crystal; symmetry; system; theory; remark; result; experiment
tetragonal ordered Sc0.75Al0.25N; I4/mmm, no. 139; neutral vacant nitrogen site (next to 1 Al and 5 Sc), simulation box of 32 atoms; r²SCAN; doubtful; "net spin moment of the cell 0.172 μB; largest spin moment on one atom 0.012 μB"; -
Rb2SiF6; Fm-3m; -; r²SCAN; -; volume 16.4 Å³/atom; -
ZrNi; -; (001) film, about 8 Å thick, with Si for the outermost Ni; LDA; -; work function 4.14 eV; -
Na2CuF4; P21/c; -; revPBE; -; largest spin moment on one atom 0.717 μB; -
triclinic InGa3GeO8; P1, no. 1; neutral oxygen self-interstitial, vs. pure elements, 26 atoms/cell; LAK; doubtful: it includes the strain energy of another functional's geometry; formation energy 1.72 eV; -
monoclinic Ta2MoCN2; Pm, no. 6; -; LDA; -; density of states within about 0.4 eV of the Fermi level 0.206 states/eV per atom; -
rhombohedral Al2AsBi(11-20); R3m, no. 160; 6.3 Å thick film; revPBE; -; work function 4.66 eV; -
trigonal TiCrSe2(10-10); P-3m1, no. 164; 6.4 Å thick film; GGA-PBE; -; surface energy 0.43 J/m2; -
monoclinic HfTiGeSi3; C2, no. 5; -; SevenNet-l3i5 (machine-learned potential); -; lowest optical phonon at the zone centre (negative if imaginary) 110.8 cm⁻¹; -
ZnHgSTe; R3m; Sb substituting for Te, 1 in 7; PBE+D4; -; computed gap between filled and empty levels 0.000 eV; -
Ag3In; -; (10-10)-cut slab, about 8 Å thick, with antimony in place of the outermost indium; GGA-PBEsol; -; "mean distance to the nearest neighbour 2.812 Å; height between the outermost atoms 6.992 Å; distance from a replaced site to the nearest atom of the rest of the film 2.871 Å"; -
trigonal ordered Sn0.25Si0.25Ge0.5; P3m1, no. 156; neutral tin-on-germanium antisite (site 1 of 6), vs. pure elements, 36 atoms/cell; GGA-PBE; doubtful; formation energy 0.01 eV; -
CdHg4Se4Te; Imm2; -; GGA-PBE; -; volume 31.7 Å³/atom; -
rhombohedral MnBi2Se2Te2; R3m, no. 160; -; r2SCAN+rVV10; -; largest spin moment on one atom 4.387 μB; -
InAlO3; P63/mmc; (10-10) surface, 11.3 Å film; GGA-PBEsol; -; electron affinity 4.29 eV; -
anhydrite (anhydrous calcium sulfate); Cmcm, no. 63; -; r²SCAN; -; formation energy -2.44 eV/atom; formation enthalpy = -1434 kJ/mol (high-temperature oxide melt solution calorimetry)
Al2O3; R-3; (11-20) surface, 7.2 Å film; r²SCAN; -; electron affinity 3.21 eV; Al2O3 (phase not stated): electron affinity = 1 eV
TiCu; Pnma; -; GGA-PBE; -; density of states within about 0.2 eV of the Fermi level 1.278 states/eV per atom; -
monoclinic Sc2YAlO6; Cm, no. 8; neutral vacant scandium site (site 1 of 2), simulation box of 30 atoms; GGA-PBEsol; -; "mean outward shift of the defect site's first shell of neighbours 0.240 Å; largest shift of a host atom 0.469 Å"; -
tetragonal ordered In0.4Ga0.6As(100); I-4m2, no. 119; 6.2 Å thick film; GGA-PBE; -; ionization potential 4.72 eV; -
cubic BaSrZrTiO6; F-43m, no. 216; -; GGA-PBE; -; "density 5.586 g/cm³; mean distance to the nearest neighbour 2.179 Å; lattice constant a 8.178 Å; mean distance from Ti to its 6 nearest neighbours 1.987 Å; mean distance from Zr to its 6 nearest neighbours 2.102 Å"; -
ZrHfTi2O8; C222; -; r²SCAN; doubtful: it includes the strain energy of another functional's geometry; energy of mixing from ZrTi3O8 and ZrHf3O8 in the C222 structure 14.09 meV/atom; -
SrZnNF; P4/nmm; (100) surface, 3.7 Å film; PET-MAD-S 1.6 (machine-learned potential); -; surface energy 0.76 J/m2; -
tetragonal ordered In0.25Ga0.75Te; I-42m, no. 121; -; GGA-PBEsol; -; formation energy -0.19 eV/atom; -